SrPd2P4 (I4/mmm) by PET-MAD-S 1.6 (machine-learned potential) => formation energy -0.7 eV/atom
Hf₂TeSeS₈ (P1̄) by SevenNet-l3i5+D3(BJ) (machine-learned potential) => formation energy -0.8 eV/atom
Au4SnSiBi4 (Pm), +1.5% biaxial strain in the (001) plane, other dimensions held by r2SCAN (remark: without LO-TO splitting) => highest phonon wavenumber at q = 0 (without LO–TO splitting) 304 cm-1
MgZn4Se3Te2 (R3m), -2% biaxial strain in the (0001) plane by HSE06 => theoretical minimum direct band gap 1.490 eV, elastic strain energy 6.967 meV per atom, average in-plane stress (tensile positive) -2.189 GPa
Al₆P₅As (P3m1) by r2SCAN => a-axis lattice constant 3.893 angstrom, unit-cell parameter c 19.07 angstrom, calculated density 2.598 g cm⁻³, average nearest-neighbour interatomic distance 2.374 angstrom, minimum distance from As to its nearest neighbors 2.414 angstrom, maximum distance from As to its first-shell neighbors 2.451 angstrom
GaPO₂Se₂ (P1) by r2SCAN => static relative permittivity 7
AgCuAsO4 (I-4) by r2SCAN+D3(BJ) => formation energy -0.9 eV/atom
Lu₂AlGaN₄ (C2/m) by mTASK => mh* (harmonic average over directions) 0.472 m0
Mg3ZnCd2Cl6 (C2/m) by HSE06 => formation energy -1.3 eV/atom
LiCu₂Si (Fm3̄m) by PET-OMat-S (machine-learned potential) => cell volume per atom 12 Å³ per atom [experiment: volume = 12.04 Å³/atom (diffraction)]
CuNbAl₂ (P4/mmm) by LDA => density of states N(E) averaged over approximately EF ± 0.2 eV 0.270 states/eV per atom, avg. Fermi velocity vF 5.903 10⁵ m/s
Ag₄Ge₂S₂Te₃Se (P1) by PBEsol => formation energy -0.1 eV/atom
Ba₂SrRuO₆ (I4/m) by r2SCAN (remark: not the ground state) => magnetic moment 0.2 μB/atom
In₄AlP₃N₂ (Cm) by HISS => mh* (harmonic average over directions) 0.431 m0
rhombohedral Al₄C₃ (R3̄m), uniaxially strained by -4.5% along [11̄00] by r2SCAN => theoretical minimum direct band gap 2.231 eV
LaAuOS (Cmme) by evGW0@PBEsol => theoretical band gap Eg 1.5 eV